Calculated properties

chalcopyrite CdSnP2 in I-42d, -1% biaxial strain in the (100) plane | GLLB-SC | theoretical VBM–CBM gap: 1.1 eV [experimental value: unstrained CdSnP2 (chalcopyrite, I-42d): band gap = 1.15 eV]
LaPd6As in P4/mmm | HSE06 | theoretical VBM–CBM gap: 0.0 eV
L12 Pt3Sn, uniaxially strained by -1% along [111] | PBEsol | theoretical VBM–CBM gap: 0.0 eV
AlSe2 in P1 | r2SCAN+D3(BJ) | theoretical VBM–CBM gap: 1.4 eV
WSe3O12 in C2, -1% uniaxial strain along [001] | r2SCAN | theoretical VBM–CBM gap: 0.4 eV
Ta2RuCo3Ni2 in Cmmm | HSE06 | theoretical VBM–CBM gap: 0.0 eV
Ge5C in Fmmm | optB88-vdW | theoretical VBM–CBM gap: 0.0 eV
Mo4Ru2NiAl9 in P4mm, using the Ti4Ru2NiAl9 cell parameters | BEEF-vdW | theoretical VBM–CBM gap: 0.0 eV
Cd3ZnS3Te in P3m1 | r2SCAN0 | theoretical VBM–CBM gap: 1.5 eV
chalcopyrite CuBS2, applied [110]–[001] shear of +3.38% | v2-sregTM | theoretical VBM–CBM gap: 1.7 eV [experimental value: unstrained CuBS2 (I-42d): band gap = 3.61 eV (powder, UV-Vis diffuse reflectance)]
SbS3 in P-1 | HSE06+D3(BJ) | theoretical VBM–CBM gap: 1.4 eV
Ba2Cu2Cd2Te5 in P1 | HSE06 | theoretical VBM–CBM gap: 1.7 eV